DFT results

Calculations on Sr₅Ti₂N₆ [C2/c] with r2SCAN+rVV10 yield a density of 4.32 g/cm³, an energy above competing phases of 42 meV/atom and a cohesive energy of 5.04 eV/atom.

With a calculation of effective masses (r2SCAN on HSE06's structure, without spin-orbit coupling), we obtain for MgTiN₂ [I4₁/amd] a density-of-states mass of the electrons of 0.48 mₑ, a density-of-states mass of the holes of 0.74 mₑ, a mean hole mass of 0.55 mₑ, an electrons' least distance to the next band, among the states near their edge of 1.42 eV, an electron mass in the lightest direction of 0.23 mₑ and an electron mass in the heaviest direction of 2.30 mₑ.

With r2SCAN, we obtain for PaSc₃Pd₁₂ [P4/mmm] a calculated band gap of 0.00 eV.

Calculations on ZnAuGaS3 [Cm] with HSE06 yield a least vertical distance from the electrons' band to the next, near its edge, in HSE06, up to 5 eV of 1.79 eV.

With r2SCAN, we obtain for CaPrSi₃(11-1) [P2₁/m] a surface energy of 0.80 J/m².

Calculations on SrHgSn [P6₃mc] with r2SCAN yield a volume of 29.3 Å³ per atom.

With r2SCAN, we obtain for Sc₂HCl₂ [C2/m] a contrast of the reflectance between polarisations at 633 nm of 14 points, a mean ε2 of the transitions between bands from 800 to 2500 nm of 4.1, a mean absorption of a small sphere in water from 700 to 1350 nm of 5.0 μm² per μm³ and a mean absorption of a small sphere in water from 400 to 700 nm of 24.7 μm² per μm³.

Calculations on Zr₄CuP [P4/mcc] with r2SCAN yield a volume of 18.9 Å³ per atom.

With HSE06, we obtain for Ba3B2N4 [P212121] a volume of 19.3 Å³ per atom. Measurements on it find a volume of 19.25 Å³/atom (diffraction).

Calculations on ZnAlPS [R3m] with HSE06 yield a calculated band gap of 2.98 eV.

Calculations on chalcopyrite CuGaTe₂ with r2SCAN yield a lattice thermal conductivity in its best direction at 300 K by the Boltzmann equation in r2SCAN of 11.88 W/(m K).

With DD-RSH-CAM with spin-orbit coupling, we obtain for RaY2F8 [C2/m] a calculated excess of the least direct gap over the band gap by DD-RSH-CAM of 0.00 eV.